DFT results

formula & symmetry & method & remark & mean atomic volume [Å³/atom] & lab value \\
\hline
GeSiO₄ & C222₁, #20 & SevenNet-l3i5 (machine-learned potential) & - & 15.4 & - \\
SiO2 & I-4 & SevenNet-l3i5 (machine-learned potential) & - & 16.7 & SiO2 (P3221): volume 12.56 Å³/atom (298 K, diffraction) \\
HgZnNa₂H₆ & Fm3̄m, #225 & GGA-PBEsol & - & 10.9 & - \\
ZnCdCl₄ & C2/m, #12 & PBE+D3(BJ) & - & 23.1 & - \\
niobium nitride & I4₁md, #109 & r²SCAN & - & 10.9 & NbN (Fm-3m): volume 10.47 Å³/atom (diffraction) \\
TiWSe₄ & Pmma, #51 & rev-vdW-DF2 & - & 21.7 & - \\
MgCaH₄ & I4₁md, #109 & PET-OMat-S (machine-learned potential) & - & 12.9 & - \\
AlCu₂Mo & P4/mmm, #123 & PET-OMAD-S (machine-learned potential) & doubtful: it relaxed to a cell whose proportions differ from the given one's by over 8% & 13.0 & - \\
rock-salt scandium bismuthide & - & vdW-DF-cx & - & 26.4 & - \\
SnAgTeSe & R3m, #160 & GGA-PBE & - & 25.9 & - \\
Ga₂In₃As₄Sb & Imm2, #44 & MACE-MPA-0 (machine-learned potential) & - & 28.6 & - \\
VWN2 & P-6m2 & PET-MAD-S 1.6 (machine-learned potential) & - & 9.4 & - \\
Mn3Co3AsP2 & P-62m & GGA-PBE & - & 11.9 & - \\
bismoclite (bismuth oxychloride) & - & SevenNet-0+D3(BJ) (machine-learned potential) & - & 18.6 & volume 18.52 Å³/atom (diffraction) \\
Al3PAs2 & Cc & GGA-PBEsol & - & 22.1 & - \\
Al₃InY₂Sc₃N₉ & P31m, #157 & PET-OMAD-S (machine-learned potential) & - & 11.0 & - \\